First-principles data

rev-vdW-DF2 gives PtZr$_2$S$_3$Se$_3$ (R3) (same cell size and shape as HfZr$_2$S$_3$Se$_3$) an onset of strong absorption (10 per μm) of 1.207 eV, a reflectance at 589 nm of 44.54 %, a refractive index at 589 nm of 3.709, an extinction coefficient at 589 nm of 2.139, a refractive index at 193 nm of 1.636 and an extinction coefficient at 193 nm of 1.853.
DFT (r2SCAN) predicts that Na$_2$SeO$_4$ (Cmcm) (+0.75% uniaxial deformation along [010]) has a volume of 13.7 Å³ per atom. When unstrained Na2SeO4 (Fddd) is measured, the volume is 13.94 Å³/atom (diffraction).
mBJ predicts that Mg$_2$BeCd$_3$Te$_6$ (P3m1) has a hole mass (harmonic mean over directions) of 0.440 m_e.
hybrid DFT (HSE06) gives PbGeSi (P$\bar{3}$m1) (-2.4% (0001) biaxial strain) a density of states within about 0.2 eV of the Fermi level of 0.278 states/eV per atom and a mean in-plane stress, positive in tension of -1.994 GPa.
DFT (r2SCAN) predicts that LaCrS$_3$ (R$\bar{3}$) has a hole mass (harmonic mean over directions) of 0.294 m_e and a largest spin moment on one atom of 2.946 μB.
DFT (PBEsol) gives Al$_2$GeS (I$\bar{4}$2d) (pressurized to 4 GPa) a hole mass (harmonic mean over directions) of 0.522 m_e and a median energy of the optical transitions of 3.714 eV.
hybrid DFT (HSE06) predicts that Ta$_4$Mo$_3$ (P6/mmm) has a calculated band gap of 0.00 eV.
DFT (PBEsol) predicts that Nd$_2$FeNiO$_6$ (P4/mmm) has a density of states within about 0.2 eV of the Fermi level of 1.851 states/eV per atom, a spin polarisation near the Fermi level of 65.51 % and a largest spin moment on one atom of 2.938 μB.
HISS predicts that V$_{11}$Co (Immm) has a density of states within about 0.4 eV of the Fermi level of 0.927 states/eV per atom.
rVV10 gives C$_{18}$H$_{10}$Cl$_2$O$_2$S$_2$ (P$\bar{1}$) (pressurized to 1 GPa) (remark: doubtful) a hole mass (harmonic mean over directions) of 4.242 m_e.
DFT (r2SCAN) predicts that LiNbS$_2$ (P$\bar{6}$m2) has a hole mass (harmonic mean over directions) of 0.651 m_e, an elastic constant C11 of 195.2 GPa, an elastic constant C12 of 49.26 GPa, an elastic constant C13 of 29.90 GPa and an elastic constant C33 of 172.7 GPa.
hybrid DFT (HSE06) gives Mn2Ag2AsS6 (C2/m) (C2/m order with 67% unlike pairs) (remark: not the ground state) a net magnetic moment of 0.64 μB per atom.
DFT (PBEsol) predicts that Pb3CdSe4 (I4/mmm) (remark: without LO-TO splitting) has a highest zone-center phonon frequency of 148 cm⁻¹.
r2SCAN+rVV10 gives LiFeI$_4$ (P2/m) (opposite spins on successive (100) layers) (remark: doubtful: a label or description may not fit the structure that was computed) a net magnetic moment of 0.00 μB per atom.
PET-OMat-S (machine-learned potential) predicts that Ag$_4$WO$_5$ (I4/m) (+1% (001) biaxial strain) has an energy relative to the unstrained cell of 0.737 meV/atom and a mean in-plane stress, positive in tension of 0.762 GPa.
PET-OMat-S (machine-learned potential) gives HfGe (Pnma) (same cell size and shape as HfSi) a shear modulus (Hill average) of 71.94 GPa, a Young's modulus (Hill average) of 188.7 GPa, a Poisson's ratio (Hill average) of 0.311, a longitudinal speed of sound in a polycrystal of 4.652 km/s, a transverse speed of sound in a polycrystal of 2.434 km/s and an elastic Debye temperature of 314.2 K.